NiCo2Sn2 (space group P3m1); DFT (LDA); mean density of states in a window of roughly ±0.2 eV centred on EF: 0.925 states/eV per atom
In4GaPAs4 (space group R3m, no. 160); DFT-r2SCAN (remark: without LO-TO splitting); ω_max(Γ): 347 1/cm
CsKTe (space group F-43m, no. 216); MACE-MPA-0 (machine-learned potential); V/N: 53.3 Å3/atom
TlMnF6 (space group R-3), on the lattice of TlCoF6; PET-OMat-S (machine-learned potential) (remark: without LO-TO splitting); ω_max(Γ): 480 1/cm
MgCd4S2Se3 (space group R3m, no. 160); DFT-HSE06; bulk modulus: 53 GPa
MgCd3 (space group Pm-3m, no. 221), in the unit cell of MgIn3; WC; mean density of states in a window of roughly ±0.2 eV centred on EF: 0.414 states/eV per atom; average Fermi velocity: 12.23 10⁵ m/s
MnRh (space group Pm-3m, no. 221), +1.6% (110) biaxial strain; HSEsol; V/N: 14.2 Å3/atom [observed: unstrained MnRh (Pm-3m): volume = 14.10 Å³/atom (diffraction)]
YScSi (space group I4/mmm, no. 139); PBEsol+SOC; mean density of states in a window of roughly ±0.2 eV centred on EF: 1.303 states/eV per atom
Mg2Al (space group P6_3/mmc, no. 194); DFT-HSE06; theoretical electronic band gap: 0.00 eV
AgZnAsO4 (space group I-4, no. 82); r2SCAN+D3(BJ)-ATM; frequency of the lowest Γ-point optical mode (negative values denote imaginary frequencies): 58.51 1/cm; average high-frequency dielectric constant: 3.490; long-wavelength index of refraction (isotropic average): 1.868; double refraction (ne − no): -0.062
Ge2SiC (space group P3m1); PET-OMat-S (machine-learned potential); V/N: 16.8 Å3/atom
KCuC2 (space group P4_2/mmc, no. 131); r2SCAN+D4; V/N: 22.1 Å3/atom [observed: volume = 22.92 Å³/atom (diffraction)]
Sc2PdAu (space group Fm-3m, no. 225); DFT-HSE06; mean density of states in a window of roughly ±0.2 eV centred on EF: 0.528 states/eV per atom; average Fermi velocity: 7.274 10⁵ m/s
CdHgSeTe (space group Pm, no. 6); N12; bulk modulus: 42 GPa
In6SbPTe4 (space group C2/m); HSEsol; theoretical electronic band gap: 0.00 eV
Mn2NiPt9 (space group P-3m1, no. 164), +0.8% (0001) biaxial strain; DFT-r2SCAN; frequency of the lowest Γ-point optical mode (negative values denote imaginary frequencies): -34.73 1/cm
Nb2Ir3Pt3 (space group Fmmm, no. 69); LDA (VWN) (remark: doubtful: it includes the strain energy of another functional's geometry); mixing energy relative to NbIr3 and NbPt3 in the Pm-3m structure: -6.508 meV atom⁻¹
Na2CdZn3AlGaS8 (space group P1, no. 1); DFT-PBEsol; shear sound speed (polycrystalline): 2.382 km/s; θD from the mean sound velocity: 285.9 K
lanthanum sesquioxide (La2O3) (space group R-3c, no. 167); SCAN+rVV10 (remark: doubtful: it includes the strain energy of another functional's geometry); ΔHf: -3.78 eV atom⁻¹ [observed: La2O3 (A-type hexagonal, P-3m1): formation enthalpy = -1793.7 kJ/mol]
RbAg2AuS2 (space group C2/m, no. 12); DFT-PBEsol (remark: without LO-TO splitting); ω_max(Γ): 354 1/cm
Fe6Al3VSi2 (space group Cmmm, no. 65), +1.6% axial strain in the [001] direction; HISS; theoretical electronic band gap: 0.00 eV
PdFeOTe (space group P4/nmm, no. 129), -1% axial strain in the [110] direction; DFT-HSE06 (remark: doubtful: it relaxed to a cell whose proportions differ from the given one's by over 8%); mean density of states in a window of roughly ±0.2 eV centred on EF: 0.277 states/eV per atom; spin polarization around the Fermi energy: -1.94 %; max. atomic spin moment ms: 3.786 μB; E(ε) − E(0): 1.262 meV atom⁻¹; uniaxial normal stress (compression negative): -2.393 GPa
germanium(IV) oxide (GeO2) (space group Cc, no. 9); DFT-r2SCAN; V/N: 16.1 Å3/atom [observed: GeO2 (P42/mnm): volume = 9.21 Å³/atom (diffraction)]
Al3Rh2 (space group P-3m1, no. 164); DFT-r2SCAN; frequency of the lowest Γ-point optical mode (negative values denote imaginary frequencies): 170.8 1/cm